Au2Cd3 (space group P-3m1)
functional: PET-OMat-S (machine-learned potential)
V/N: 22.0 Å³ per atom

CsLiO4Te (space group #216)
functional: SevenNet-l3i5 (machine-learned potential)
lowest q = 0 optical phonon frequency ν_opt (minus sign if imaginary): -99.58 1/cm

MgO4Sc2 (space group #63)
functional: r²SCAN
calculated density: 3.878 g/cm3
nearest-neighbor distance averaged over all atoms: 2.072 angstrom
length of lattice vector a: 3.003 angstrom
cell parameter along the b axis: 9.992 angstrom
unit-cell edge length c: 10.17 angstrom
average nearest-neighbor distance at the 6-coordinate Sc site: 2.115 angstrom

Ag2SSeSnTe (space group #9)
functional: r²SCAN
remark: doubtful: the gap is so narrow that the bands may be inverted
effective mass of electrons: 0.07 m₀

Br2Se2Zr (space group #12), -2.4% biaxial strain parallel to (001)
functional: rVV10
lowest q = 0 optical phonon frequency ν_opt (minus sign if imaginary): 56.81 1/cm

Pb2O3 (space group R-3)
functional: B3LYP+SOC
calculated VBM–CBM gap: 2.32 eV

NiAl (space group P3m1)
functional: EAM (force field)
remark: doubtful: it relaxed to a cell whose proportions differ from the given one's by over 8%
V/N: 13.7 Å³ per atom
experiment: NiAl (Pm-3m): volume = 11.96 Å³/atom (diffraction)

ordered In0.2Al0.8P0.6As0.4 (space group #119)
functional: PET-OMAD-S (machine-learned potential)
V/N: 22.3 Å³ per atom

AlAs3Ga2 (space group #164)
functional: PET-MAD-S 1.6 (machine-learned potential)
heat of formation: -0.10 eV per atom

BiCuS3Sr (space group #63)
functional: MACE-MPA-0 (machine-learned potential)
lowest q = 0 optical phonon frequency ν_opt (minus sign if imaginary): 25.16 1/cm

In6AlAs6Sb (space group R3m)
functional: GGA-PBEsol
heat of formation: -0.18 eV per atom

Nb3C2 (space group P-3m1)
functional: rev-vdW-DF2
V/N: 13.0 Å³ per atom

N6Nb3Ta2V (space group #187)
functional: HISS
average DOS within approximately ±0.4 eV of the Fermi level: 0.164 states/eV per atom

AuCoIn3 (space group #156), pressurized to 9 GPa
functional: r²SCAN
ρλ along the c-axis: 30.79 10⁻¹⁶ Ω m²

N4WZr3 (space group #25)
functional: r²SCAN
V/N: 11.4 Å³ per atom

SScSeY (space group #8)
functional: HSE
average DOS within approximately ±0.4 eV of the Fermi level: 0.203 states/eV per atom
excess enthalpy over a mechanical mixture of R3m Sc2SeS and R3m Y2SeS: 19.14 meV/atom